crystal; symmetry; system; theory; remark; result; measured
ZnTaTi2 (110) surface; P4/mmm, tetragonal; 4.5 Å slab; PBEsol+DMFT; -; "largest long-lived d-shell local moment in the paramagnetic state 0.297 Bohr magnetons; instantaneous d-shell moment (maximum over sites) 1.711 Bohr magnetons; quasiparticle mass renormalization 1.215"; -
BiAgSr; Pnma, orthorhombic; -; HSE06; doubtful: it includes the strain energy of another functional's geometry; E_f -0.7 eV per atom; -
La2Sb (001) surface; P4/nmm, tetragonal; 9.0 Å slab; HSE06; -; density of electronic states g(E) within roughly 0.2 eV on either side of the Fermi level 1.072 states/eV per atom; -
lead disulfide (100) surface; Pnnm, orthorhombic; 10.8 Å slab; HSE06; -; electron affinity χ 3.6 eV; -
Sc2Te3; C2/m; (010) surface, 18.2 Å film; HSE06; -; computed energy band gap 0.9 eV; -
CrBa2O3F (100) surface; P4/nmm, tetragonal; 5.9 Å slab; PET-OMat-S (machine-learned potential); -; surface energy per unit area 0.8 J/m^2; -
Zr6FeSi2; P31m; neutral Zr vacancy (14-fold site), 27-atom cell, from the pure elements; HSE06; doubtful: it includes the strain energy of another functional's geometry; E_f 2.5 eV; -
CuRu4Ti5 (110) surface; P4/m, tetragonal; 14.4 Å slab; r2SCAN+SOC; -; density of electronic states g(E) within roughly 0.2 eV on either side of the Fermi level 0.689 states/eV per atom; -
Sc6Si2Te3Se; P-1, triclinic; neutral tellurium antisite on the scandium site (next to 1 Se, 2 Si and 3 Te), 36-atom supercell; r2SCAN; -; "mean radial shift ⟨Δr⟩ of the defect's first neighbours (negative if inward) 0.165 Å; displacement d_max of the most displaced host atom 0.364 Å"; -
tantalum(II) oxide (110) surface; Pm-3m, cubic; 9.9 Å slab; AM05; doubtful: it includes the strain energy of another functional's geometry; surface energy per unit area 3.0 J/m^2; -
bismuth(III) phosphate; Cmcm, orthorhombic; -; HSEsol; -; computed energy band gap 5.1 eV; BiPO4 (P21/c): optical gap 3.8 eV (from a Tauc plot for an indirect gap, at an unstated temperature, by diffuse reflectance, on a powder)
rhombohedral cadmium metastannate; -; neutral carbon interstitial defect, relative to the pure elements, supercell of 40 atoms; r2SCAN; doubtful; E_f 5.4 eV; -
1T-vanadium(IV) selenide; -; nitrogen atom occupying a selenium lattice site, 1 out of 18; PET-OMat-S (machine-learned potential); doubtful: it includes the strain energy of another functional's geometry; substitutional energy 0.4 eV; -
W2Ba3O9; R-3c, rhombohedral; sodium atom occupying a barium lattice site, 1 out of 6; DD-RSH-CAM; -; "computed highest occupied to lowest unoccupied eigenvalue gap 4.438 eV; total magnetization of the cell 1 Bohr magnetons; largest local magnetic moment (spin contribution) 0.849 Bohr magnetons"; -
Pd12ZrSc3; P4/mmm, tetragonal; titanium atom occupying a scandium lattice site (site 2 of 2), 1 out of 6; r2SCAN; -; "a-axis lattice constant 3.971 Å; cell parameter along the c axis 15.86 Å; average distance from the dopant site to its 12 nearest neighbors 2.775 Å; change in cell volume per atom -0.772 %"; -
Y2Pd3CuGa4; P-4m2; -; r2SCAN; -; density of electronic states g(E) within roughly 0.4 eV on either side of the Fermi level 0.524 states/eV per atom; -
InZn7Ca2; P-4m2, tetragonal; nickel atom occupying a zinc lattice site (site 3 of 5), 3.57% Ni substitution; r2SCAN; -; "a-axis lattice constant 4.189 Å; cell parameter along the c axis 10.99 Å; average distance from the dopant site to its 4 nearest neighbors 2.541 Å; change in cell volume per atom -1.009 %"; -
AlMg5Ca6; C2/m, monoclinic; tin atom occupying a magnesium lattice site (site 1 of 3), 1 out of 10; rev-vdW-DF2; doubtful: it includes the strain energy of another functional's geometry; substitutional energy -1.4 eV; -
RbCs2AsF6; Fm-3m, cubic; -; r2SCAN; -; E_f -2.7 eV per atom; -
SnCu4Ag; F-43m, cubic; indium atom occupying a tin lattice site, 1 out of 4; LDA; -; density of electronic states g(E) within roughly 0.4 eV on either side of the Fermi level 0.369 states/eV per atom; -
Ca2Sc2Sb2P; I4/mmm; (100) surface, 9.7 Å film; r2SCAN; -; density of electronic states g(E) within roughly 0.2 eV on either side of the Fermi level 0.638 states/eV per atom; -
IrCoNiAl3; Amm2; (010) surface, 8.2 Å film; HSE06; -; largest local magnetic moment (spin contribution) 1.702 Bohr magnetons; -
WMoCuYO8; P1, triclinic; -; PET-OMat-S (machine-learned potential); -; "v_t (polycrystal) 2.817 km/s; elastic Debye temperature θ_D 393.8 K"; -
NaUO3; Pnma; -; MS0; -; largest local magnetic moment (spin contribution) 1.055 Bohr magnetons; ordered moment 0.2 μB (for U, low-temperature neutron powder diffraction)